compound & symmetry & system & theory & remark & result & measured \\
\hline
monoclinic SrAs2P & C2/m & - & Boltzmann equation in r2SCAN+rVV10 & without scattering by electrons & r2SCAN Boltzmann-transport lattice thermal conductivity anisotropy (highest/lowest direction) at 300 K 2.01; 300 K lattice thermal conductivity (LTC) in the lowest-κ direction from r2SCAN Boltzmann transport calculations 2.06 W/m·K; average κ_lat (r2SCAN+vdW, 300 K) 3.08 W/m·K & - \\
tetragonal Zr2GeAs3 & P-4m2 & - & linear response in r2SCAN & - & e-ph coupling parameter λ from the r²SCAN meta-GGA 0.50 & - \\
cubic ordered MgTe0.75S0.25 & P-43m & - & r2SCAN+rVV10 & - & volume per atom 30.3 Å3/atom & - \\
tetragonal strontium gallium tantalate (Sr2GaTaO6) & I4/m & carriers: electrons & HSE06 without spin-orbit coupling, at 300 K & - & electron density-of-states effective mass (HSE06 without spin-orbit coupling) 2.82 m_0 & - \\
Fe5Al2Si & I4/mmm & (116) surface & r2SCAN & - & work function 4.46 eV & - \\
orthorhombic Pd6Ag5Ga & Immm & - & r2SCAN & - & volume per atom 15.8 Å3/atom & - \\
Pd3Ge2 & Cmcm & - & r2SCAN+rVV10 & - & net spin moment 0.00 μB/atom & - \\
rhombohedral Zr5In2C3 & R-3m & - & linear response in r2SCAN & - & total EPC strength 0.204 & - \\
hexagonal NiSn & P63/mmc & - & r2SCAN & - & volume per atom 17.0 Å3/atom & volume = 18.18 Å³/atom (diffraction) \\
orthorhombic La3AlO6 & Cmc21 & - & r2SCAN & - & κL along the highest-κ direction at 300 K (r2SCAN, BTE) 3.81 W/m·K & - \\
orthorhombic MgCr2Nb2S8 & Imm2 & - & r2SCAN & - & D_calc 3.71 g/cm3; energy relative to competing phases 55 meV/atom; E_coh per atom 4.64 eV per atom & - \\
TiV2O7 & Pa-3 & - & Meep, on r2SCAN with the gap of HSE06 & - & WGP ER (λ = 248 nm) 33.2 dB; wire-grid transmission for the passed polarisation at 248 nm 45 % & - \\
orthorhombic magnesium ditantalate (MgTa2O6) & Pnma & - & HSEsol & - & volume per atom 11.2 Å3/atom & MgTa2O6 (P42/mnm): volume = 11.38 Å³/atom (diffraction) \\
orthorhombic WMn2B4 & Immm & - & r2SCAN, from the optical spectrum & - & plasma frequency of the Drude term 4.67 eV & - \\
cubic LiHf3H8 & Pm-3m & element: H & r2SCAN, harmonic & - & r2SCAN rms vibrational amplitude of H per Cartesian direction at 298 K 0.130 Å & - \\
triclinic LuWO4 & P-1 & temperature: 300 & Boltzmann equation in r2SCAN+U & - & average κ_lat (r2SCAN+U, 300 K) 4.89 W/m·K; r2SCAN+U BTE phonon thermal conductivity κph in the direction of poorest heat conduction at 300 K 4.39 W/m·K; κL,max/κL,min at 300 K from the r²SCAN+U phonon BTE 1.20; mode-averaged phonon linewidth normalized by frequency at 300 K in r2SCAN with a Hubbard U correction 1.9 %; coherence fraction κC/κL at 300 K (r2SCAN+U, BTE) 5.85 % & - \\
rhombohedral CdAlSbSe & R3m & - & r2SCAN+rVV10 & - & lattice contribution to the thermal conductivity along a at 300 K (Boltzmann transport, r2SCAN functional) 9.37 W/m·K; b-axis lattice thermal conductivity at 300 K from the Boltzmann transport equation with r2SCAN 9.37 W/m·K; lattice contribution to the c-axis thermal conductivity at 300 K from Boltzmann transport theory at the r2SCAN level 7.72 W/m·K; mean free path above which phonons carry half of the heat at 300 K (Boltzmann transport, r²SCAN) 71.8 nm; average lattice thermal conductivity κL at 300 K without isotope scattering (Boltzmann transport equation, r2SCAN) 9.01 W/m·K; 4-phonon to total scattering rate ratio for heat-carrying modes (phonon BTE, r2SCAN, 300 K) 19.5 % & - \\
tetragonal CaCrSi4O10 & P4/ncc & - & r2SCAN+U & the magnetic order is undecided & largest atomic magnetic moment 3.02 μB; saturation magnetisation μ_0M_s 0.00 T; E(lowest non-FM order) − E(FM) 0.0 meV per magnetic atom & - \\
K2PdS2 & Immm & - & r2SCAN+rVV10 & - & D_calc 3.49 g/cm3; energy relative to competing phases -82 meV/atom; E_coh per atom 3.57 eV per atom & - \\
hexagonal TaRhGa & P-62m & - & PBEsol & - & resistivity of a square wire of width 8 nm at 300 K, including spin-orbit coupling 51.6 μΩ-cm & - \\
monoclinic SrAuO2 & C2/m & - & full matrix elements in PBEsol, on HSE06's bands & - & μn computed using full matrix elements 34 cm2/V·s & - \\
hexagonal Ca2IrO4 & P-62m & - & r2SCAN & - & ΔHf -2.24 eV per atom & - \\
rhombohedral Rb3Ag3P2 & R-3m & - & r2SCAN & - & lattice contribution to the thermal conductivity along a at 300 K (Boltzmann transport, r2SCAN functional) 0.74 W/m·K; b-axis lattice thermal conductivity at 300 K from the Boltzmann transport equation with r2SCAN 0.74 W/m·K; lattice contribution to the c-axis thermal conductivity at 300 K from Boltzmann transport theory at the r2SCAN level 0.68 W/m·K; mean free path above which phonons carry half of the heat at 300 K (Boltzmann transport, r²SCAN) 8.1 nm; average lattice thermal conductivity κL at 300 K without isotope scattering (Boltzmann transport equation, r2SCAN) 0.72 W/m·K; 4-phonon to total scattering rate ratio for heat-carrying modes (phonon BTE, r2SCAN, 300 K) 24.5 % & - \\
orthorhombic Lu2MgS4 & Pnma & - & r2SCAN & - & κL along the highest-κ direction at 300 K (r2SCAN, BTE) 4.56 W/m·K & - \\